{"formula": "alpha-Zr", "sg": "P63/mmc", "xc": "PET-MAD-S 1.6 (machine-learned potential)", "mean atomic volume [Å^3/atom]": 23.6, "observed": "volume 23.28 Å³/atom (diffraction)"}
{"formula": "ZrAgGe₂", "sg": "P4/nmm", "xc": "DFT-PBEsol", "mean atomic volume [Å^3/atom]": 17.5}